According to DFT-HSE06, Rh4NiCu5 in P3m1 has a N(E) within ~0.2 eV of E_F of 0.442 states/eV per atom, a spin polarization near E_F of 1.74 % and a maximum site-projected spin moment of 1.172 μ_B.
At the HISS level, C13H10N4O5 in C2 (at 1 gigapascals) (remark: doubtful) shows a harmonic mean of the directional hole effective masses of 2.757 mₑ.
According to HSEsol, Ru6Ag6CuNi3 in Fmm2 (+4.5% shear strain between [001] and [100]) has a N(E) within ~0.4 eV of E_F of 0.597 states/eV per atom.
At the DFT-HSE06 level, dimagnesium silicate in P-3m1 ((0001) in-plane biaxial strain of -2.4%) shows an electron effective mass m* of 0.42 mₑ.
At the DFT-HSE06 level, Al4CN2Se in I-42m shows a theoretical minimum direct band gap of 1.370 eV, an isotropic shear modulus μ (Hill approximation) of 93.83 GPa, an E_VRH of 233.3 GPa, an elastic stiffness constant C11 of 244.8 GPa, an elastic stiffness constant C12 of 107.4 GPa and an elastic stiffness constant C13 of 115.0 GPa.
At the rev-vdW-DF2 level, Zr2TiCrS8 in P-3m1 shows a cell volume per atom of 20.0 Å³ per atom.
At the r2SCAN+rVV10 level, TaW4Co4 in I4/mmm (using the TaW4Mo4 cell parameters) shows a net spin moment of 0.90 μB per atom.
According to PET-MAD-S 1.6 (machine-learned potential), Sc4AgZn2Al in C2/m (C2/m order) has a cell volume per atom of 19.2 Å³ per atom.
At the MACE-MPA-0 (machine-learned potential) level, PtAu2Fe4 in Cmmm shows a min. optical phonon freq. at Γ (imag. as negative) of 33.47 cm⁻¹.
At the DFT-PBEsol level, AuCuO2 in R-3m (remark: doubtful: the cell is unstable against strain in DFT) shows an elastic stiffness constant C11 of 45.98 GPa, an elastic stiffness constant C12 of 227.3 GPa, an elastic stiffness constant C13 of 114.0 GPa, an elastic stiffness constant C33 of 236.3 GPa and an elastic stiffness constant C44 of 5.11 GPa.
According to HSE06+D3, As2S2Se in R3m (+1% biaxial strain in (0001), no Poisson relaxation) has a mean NN distance of 2.561 Å, a minimum first-shell distance around Se of 2.578 Å and a longest Se bond length in the first coordination shell of 2.578 Å.
At the HSE12 level, GaAl3N2P2 in P3m1 ((11-20) in-plane biaxial strain of +0.75%) shows a theoretical minimum direct band gap of 0.249 eV.
According to PET-OMAD-S (machine-learned potential), Ba2CuP2 in Cmc21 ([100], [001] shear strain component = +1.5%) has a total energy per atom referenced to zero strain of 0.106 meV per atom and a shear stress τ of 0.167 GPa.
At the DFT-HSE06 level, Co2PtPd in P4/mmm (+1% uniaxial strain along [001]) shows a N(E) within ~0.2 eV of E_F of 0.457 states/eV per atom, a spin polarization near E_F of -53.75 % and a maximum site-projected spin moment of 2.371 μ_B.
At the DFT-PBEsol level, Yb2NiPdSb2 in P-4m2 shows a cell volume per atom of 21.8 Å³ per atom.
At the DFT-r2SCAN level, FeNi2Ga in P4/mmm (remark: doubtful) shows a cell volume per atom of 11.7 Å³ per atom.
At the rVV10 level, CuFeSb in P4/nmm shows a bulk modulus B_0 of 95 GPa.
At the DFT-r2SCAN level, BF2 in P21/c shows a theoretical minimum direct band gap of 5.570 eV.
According to PET-OMat-S (machine-learned potential), Ni7Mg in Fm-3m ((001) in-plane biaxial strain of -1%) has a total energy per atom referenced to zero strain of 1.457 meV per atom and a mean in-plane stress σ_∥ (positive = tensile) of -2.121 GPa.
At the MACE-MPA-0+D3(BJ) (machine-learned potential) level, Ba2ZnB2O6 in R-3m shows a cell volume per atom of 12.9 Å³ per atom. In the lab, Ba2ZnB2O6 (Pca21) shows a volume of 15.12 Å³/atom (diffraction).
According to SevenNet-l3i5 (machine-learned potential), PtNi4Al5 in P4/m has an E_f of -0.72 eV per atom.
At the r2SCAN+rVV10 level, HfTaSe4 in P-3m1 shows an elastic stiffness constant C33 of 41.93 GPa, an elastic stiffness constant C44 of 13.70 GPa and an isotropic Poisson ratio (VRH) of 0.216.
At the DFT-r2SCAN level, aluminum orthophosphate in P6422 (remark: doubtful) shows a harmonic mean of the directional hole effective masses of 2.803 mₑ.
According to DFT-HSE06, LaCuGe in P-6m2 has a theoretical bandgap energy of 0.00 eV.
According to DFT-r2SCAN, ZrVF6 in I4/mmm has an E_f of -3.69 eV per atom.
At the HSEsol level, Y4SnPTe2 in P2/m (ordered P2/m structure with 46% unlike-atom pairs) shows a N(E) within ~0.4 eV of E_F of 0.267 states/eV per atom.
According to DFT (LDA), FeC4N6 in P42/mnm has a theoretical bandgap energy of 0.62 eV.
At the DFT-PBEsol level, TlZnSbBr6 in P312 (on the lattice of TlCdSbBr6) shows a Debye temperature Θ_D from the average sound velocity of 114.0 K.
At the r2SCAN+D3(BJ) level, diphosphorus triselenide in P-3m1 shows a cell volume per atom of 21.0 Å³ per atom.
At the DFT-PBEsol level, ScPt2Ge in Cmcm shows an E_f of -1.01 eV per atom.
According to MACE-MPA-0 (machine-learned potential), NbGeO4 in I-4 has a cell volume per atom of 22.0 Å³ per atom.
According to BEEF-vdW, Ta6PdPt in Pm-3 has a cell volume per atom of 17.6 Å³ per atom.